Computed values

At the PBE+D3 level, SrGa2O4 [P21/c] shows an electronic permittivity of 3.42. At the r²SCANh level, CrOCl [No. 59] (on the r2SCAN+U+rVV10 structure) shows a computed band gap of 2.83 eV. In experiments on it, the band gap is 2.8 eV (bulk). At the revPBE+D3 level, iseite (Mn2Mo3O8) (remark: D3 may have made this false) shows a volume of 11.3 Å³/atom. Experiment gives Mn2Mo3O8 (P63mc) a volume of 11.50 Å³/atom (diffraction). According to revTPSS, hexagonal Laves phase ScOs2 has a volume of 16.3 Å³/atom. At the r²SCAN+D4 level, C11b WSi2 shows a volume of 13.3 Å³/atom. Experimentally, it has a volume of 13.48 Å³/atom (diffraction). At the r²SCAN+D3 level, CaTa4O11 [No. 182] shows a computed band gap of 4.11 eV. Measurements on it find a band gap of 4.5 eV (optical transmission). At the MS2 level, YbAgGe [No. 189] shows a net moment of 0.05 μB/atom. According to r²SCAN0, SrIn2O4 [Pnma] (on the r2SCAN structure) has a computed least direct gap of 4.64 eV. In experiments on it, the optical gap is 3.8 eV (from a Tauc plot, at an unstated temperature, by diffuse reflectance, on a powder).